Calculated properties

orthorhombic MoWTa (space group Fmm2, orthorhombic), (110) surface plane, thickness t = 6.6 Å
functional: RPBE
calculated energy gap: 0.00 eV

stishovite (silica), (001) surface plane, thickness t = 8.1 Å
functional: HSE06@PBE
calculated energy gap: 4.40 eV
experimental value: bulk SiO2 (P42/mnm): optical gap 8.75 eV (single crystal, 290 K, optical absorption threshold)

hexagonal ordered In0.5Ga0.5S0.5Se0.5 (space group P-6m2, hexagonal)
functional: PBE+D3(BJ)
lattice constant a: 3.818 angstrom
c lattice constant: 16.08 angstrom

titanium (Ti), (0001)-cut slab, ~12 Å thick, outermost Ti replaced by Ta
functional: AM05
workfunction: 3.37 eV

gray antimony (Sb), (0001) surface plane, thickness t = 14.7 Å
functional: LDA
remark: doubtful: the k-mesh, or the interpolation on it, may be too coarse
electronic density of states near the Fermi level (within about 0.2 eV): 0.126 states/eV per atom

monoclinic MoSeTe (space group Cm, monoclinic)
functional: LDA
remark: doubtful: it includes the strain energy of another functional's geometry
formation energy: -0.47 eV per atom

orthorhombic Nb2Ti3N5 (space group Immm, orthorhombic), (001) surface plane, thickness t = 7.6 Å
functional: LDA (VWN)
electronic density of states near the Fermi level (within about 0.2 eV): 0.518 states/eV per atom

hexagonal WTaS2Se2 (space group P-6m2, hexagonal), As substitutional on S (AsS), 12.5% As doping
functional: LDA
electronic density of states near the Fermi level (within about 0.4 eV): 0.422 states/eV per atom

hexagonal Hg3Li (space group P63/mmc, hexagonal), neutral interstitial B (B_i), in-plane strain: +1.2% biaxial, plane: (0001), cell size: 24 atoms, μ_Hg at the Hg-rich limit
functional: PBE+D3
remark: doubtful: it includes the strain energy of another functional's geometry
formation energy: 2.85 eV

CaWO4 (space group I41/a)
functional: LDA
calculated energy gap: 4.05 eV

trigonal CrAgTe2 (space group P-3m1, trigonal)
functional: PBEsol
total magnetic moment per atom: 0.77 μB/atom

orthorhombic Pt2RhIrO8 (space group Immm, orthorhombic)
functional: MACE-MPA-0 (machine-learned potential)
volume per atom: 11.2 Å3/atom

GaAl3 (space group C2/m)
functional: PBE
electronic density of states near the Fermi level (within about 0.4 eV): 0.386 states/eV per atom

layered hexagonal aluminum nitride, (10-10) surface plane, thickness t = 8.6 Å
functional: PBE+D3
remark: doubtful: it includes the strain energy of another functional's geometry
surface energy σ: 2.19 J m-2

Hf3Si3N8 (space group R3)
functional: r²SCAN
direction-averaged optical dielectric constant: 6.072
directionally averaged long-wavelength refractive index: 2.464
birefringence (n_e − n_o): -0.065

trigonal tin nitride (Sn3N4) (space group P31c, trigonal), neutral vacant N site (VN) (site 4 of 4), Sn-rich limit, 28-atom supercell
functional: WC
remark: doubtful: it includes the strain energy of another functional's geometry
formation energy: 1.53 eV